Within DFT (PBE), Pb3ZrTi2O9 (P4mm) (+1% uniaxial strain along [110]) is found to have a hole conductivity effective mass (directional harmonic mean) of 0.612 m0, a strain-induced change in total energy of 0.653 meV per atom and an axial stress under uniaxial loading (tensile positive) of 1.286 GPa.
Nb₂AlC MAX phase (P6₃/mmc) (biaxial ε∥ = -0.8%, (112̄0) plane) was studied in DFT (PBEsol), where its average volume per atom equals 14.2 Å³/atom.
trigonal Pb3 S2 Se1 (P3̄m1) was studied in DFT (PBE), where its theoretical direct band gap equals 0.473 eV.
Within DFT (r2SCAN), trigonal C1 Hf1 Mo1 N1 (P3m1) is found to have an average volume per atom of 11.6 Å³/atom.
Within MACE-MPA-0 (machine-learned potential), trigonal C1 Nb3 O2 (P3̄m1) is found to have an average volume per atom of 11.9 Å³/atom.
rhombohedral Ni4 S5 Sb3 (R3) (keeping the Ni₄As₃S₅ lattice) was studied in DFT (r2SCAN), where its average DOS within approximately ±0.4 eV of the Fermi level equals 0.473 states/eV per atom.
orthorhombic Mo1 Se8 W3 (Pmm2) (ε_[100] = +0.8%, uniaxial) was studied in rev-vdW-DF2, where its theoretical direct band gap equals 1.124 eV.
RuSe2 (Pnnm) (on the lattice of FeSe2) was studied in PET-MAD-S 1.6 (machine-learned potential), where its B0 equals 239 GPa.
cubic Ge1 Ta1 (F4̄3m) was studied in DFT (r2SCAN) (remark: doubtful: the cell is unstable against strain in DFT), where its C11 equals 111.8 GPa, its C12 equals 90.65 GPa and its C44 equals -6.61 GPa.
A freestanding sheet of Hf1 Se4 Zr1 (uniaxial strain εxx = +3%, x ∥ shortest lattice vector) was studied in DFT (PBE) (remark: without LO-TO splitting), where its ω_max(Γ) equals 237 cm-1.
Experiment gives LiMnO2 (Pmmn) an ordered moment of 3.69 μB (for Mn, at 11 K, by neutron diffraction, on a powder). rhombohedral LiMnO₂ (lithium manganese(III) oxide) (R3m) was studied in DFT (PBE) (remark: not the ground state), where its average DOS within approximately ±0.2 eV of the Fermi level equals 0.691 states/eV per atom, its average Fermi velocity equals 1.415 10⁵ m/s, its degree of spin polarisation around EF equals 81.30 % and its largest local magnetic moment (spin contribution) equals 3.665 Bohr magnetons.
Within vdW-DF-cx, WTiS2Se2 (P3m1) (at 6 GPa) is found to have an average volume per atom of 17.7 Å³/atom.
Within LAK, orthorhombic Cd1 Mg1 S4 Sn2 (Cmmm) is found to have an average DOS within approximately ±0.2 eV of the Fermi level of 0.106 states/eV per atom.
Measurements on unstrained BaTiO3 (Amm2) find a volume of 12.85 Å³/atom (diffraction). BaTiO3 (Amm2) (-1.5% uniaxial strain along [001]) was studied in DFT (PBEsol), where its average volume per atom equals 12.7 Å³/atom.
tetragonal Ge1 Li4 O10 Si1 Ti2 (P4̄m2) (biaxial ε∥ = +1.2%, (001) plane) was studied in DFT (PBEsol), where its εzz (z normal to the (001) plane) equals -1.876 %.
Within DFT (r2SCAN), hexagonal Be1 F4 Na1 Rb1 (P6₃) (remark: doubtful) is found to have a hole conductivity effective mass (directional harmonic mean) of 6.974 m0.
Within DFT (r2SCAN), tetragonal Ba1 Hf2 O6 Sr1 (P4/mmm) is found to have a theoretical band gap of 4.15 eV.
tetragonal N2 Sr2 Zn1 (I4/mmm) (biaxial ε∥ = -2%, (100) plane) was studied in DFT (PBEsol), where its electron effective mass equals 0.53 m0.
hexagonal Fe3 Mn1 (P6̄m2) was studied in AM05, where its average DOS within approximately ±0.2 eV of the Fermi level equals 1.202 states/eV per atom and its average Fermi velocity equals 3.197 10⁵ m/s.
Within DFT (PBEsol), MoAg (Cmmm) is found to have a cell parameter a of 3.412 Å, a unit-cell edge length b of 4.009 Å, a unit-cell edge length c of 4.605 Å, a density of 10.74 g cm⁻³ and an average nearest-neighbour interatomic distance of 2.632 Å.
Within DFT (PBEsol), monoclinic Al1 Lu1 O7 Si2 (C2/c) (keeping the LuScSi₂O₇ lattice) (remark: doubtful) is found to have a hole conductivity effective mass (directional harmonic mean) of 2.320 m0.
tetragonal Cd1 S2 Sn1 (P4/mmm) was studied in DFT (PBE), where its average volume per atom equals 22.7 Å³/atom.
Experimentally, CoFe2O4 (Fd-3m) has a saturation moment per atom of 0.529 μB (inverse spinel, extrapolated to 0 K). Within WC, CoFe2O4 (Fd-3m) is found to have a net spin moment of 0.71 μ_B/atom.
monoclinic Ge2 Si2 Ti3 V1 (Pm) (biaxial ε∥ = +2.4%, (010) plane) was studied in DFT (r2SCAN), where its cell parameter a equals 5.104 Å, its unit-cell edge length b equals 3.591 Å, its unit-cell edge length c equals 6.704 Å, its density equals 5.351 g cm⁻³, its average nearest-neighbour interatomic distance equals 2.506 Å and its minimum first-shell distance around Ge equals 2.546 Å.
tetragonal Au1 Pb4 Pd1 (I422) (biaxial ε∥ = -1.2%, (001) plane) was studied in DFT (PBE), where its average volume per atom equals 25.4 Å³/atom.
Within SevenNet-0 (machine-learned potential), tetragonal O6 Ru1 Sn1 Sr2 (P4/mcc) is found to have an average volume per atom of 13.3 Å³/atom.
Within DFT (PBE), trigonal C2 Si1 Ti1 (P3m1) is found to have an electron effective mass of 0.74 m0.
Experiment gives AuSn4 (η, PtSn4 type, Aea2) a formation enthalpy of -0.0819 eV/atom. Within PBEsol+D3, eta-AuSn₄ (Ccce) (remark: doubtful: it includes the strain energy of another functional's geometry) is found to have a formation energy per atom of -0.10 eV per atom.
monoclinic Hf1 N4 Ti2 Zr1 (Cm) (ε_[010] = -1.5%, uniaxial) was studied in PET-MAD-S 1.6 (machine-learned potential), where its strain-induced change in total energy equals 2.568 meV per atom and its axial stress under uniaxial loading (tensile positive) equals -4.975 GPa.
A sheet of Ge2SeTe (+1.5% biaxial strain in its plane) was studied in rev-vdW-DF2, where its hole conductivity effective mass (directional harmonic mean) equals 0.203 m0, its strain-induced change in total energy equals 3.150 meV per atom and its mean in-plane stress (σxx + σyy)/2 (negative in compression) equals 1.625 N/m.
Within DFT (PBEsol), tetragonal O6 Pb1 Sn1 Ti2 (P4/mmm) is found to have a hole conductivity effective mass (directional harmonic mean) of 0.386 m0.
Within DFT-LDA, YBi2O4Cl (P4/mmm) (+0.75% biaxial strain in the (110) plane) is found to have a strain-induced change in total energy of 1.068 meV per atom and an average in-plane stress (tensile positive) of 1.401 GPa.